Q: What does a hybrid's calculation of manganese's light (HSE06 ΔSCF on r²SCAN+U's structure, scaled to measurement) give for monoclinic Mg<sub>2</sub>B<sub>2</sub>O<sub>5</sub>?
A: The energy of Mn²⁺'s emission is 1.94 eV.

Q: What does a hybrid's calculation of manganese's light (HSE06 ΔSCF on r²SCAN+U's structure, scaled to measurement) give for ordered TlCd<sub>0.5</sub>Zn<sub>0.5</sub>F<sub>3</sub> (P2/c)?
A: The energy of Mn²⁺'s emission is 2.1 eV.

Q: What does a hybrid's calculation of manganese's light (HSE06 ΔSCF on r²SCAN+U's structure, scaled to measurement) give for Cd<sub>3</sub>(CO<sub>3</sub>)(SeO<sub>3</sub>)(OH)<sub>2</sub> (Pnma)?
A: The energy of Mn²⁺'s emission is 1.83 eV.

Task: estimate the a hybrid's calculation of manganese's light (HSE06 ΔSCF on r²SCAN+U's structure, scaled to measurement) result for CaSiF6 (R-3) (ion: Mn2+).
Answer: energy of Mn²⁺'s emission 2.55 eV